epsilon-Ti2N (P4_2/mnm, no. 136), -1.5% uniaxial strain along [100] by MACE-MPA-0 (machine-learned potential) => lowest Γ-point phonon frequency excluding acoustic modes (imaginary reported as negative) 102.2 cm^-1
cubic Ag2O (Pn-3m), -1.6% biaxial strain in the (110) plane by MACE-MPA-0+D3(BJ) (machine-learned potential) (remark: without LO-TO splitting) => ω_max(Γ) 530 cm^-1 [experimental value: unstrained Ag2O (Pn-3m): highest zone-centre phonon = 540 cm⁻¹ (powder, 300 K, far-infrared absorption)]
MoReS2Se2 (P3m1, no. 156), at 1.5 GPa by DFT-r2SCAN => average DOS within approximately ±0.2 eV of the Fermi level 0.446 states/eV per atom
CaPtGa (Pnma, no. 62), -1% uniaxial strain along [100] by DFT-PBEsol => cell volume per atom 19.3 Å³ per atom [experimental value: unstrained CaPtGa (Pnma): volume = 20.14 Å³/atom (diffraction)]
PbSeO3, sheet by DFT-PBEsol => electron band mass 1.07 m_0
Ni4GeSi3 (P21), -4.5% biaxial strain in the (001) plane by GFN1-xTB (tight binding) (remark: doubtful: it relaxed to a cell whose proportions differ from the given one's by over 8%) => cell volume per atom 13.5 Å³ per atom
WN (P-62m, no. 189) by DFT-PBEsol => density ρ 15.23 g cm⁻³, mean distance to the closest neighbouring atom 2.027 Å, a 5.072 Å, lattice parameter c 2.904 Å, mean first-shell distance at the W site 2.105 Å [experimental value: WN (phase not stated): density = 15940 kg/m³]
InGaNAs (Pm, no. 6) by r2SCAN+rVV10 => average DOS within approximately ±0.2 eV of the Fermi level 0.087 states/eV per atom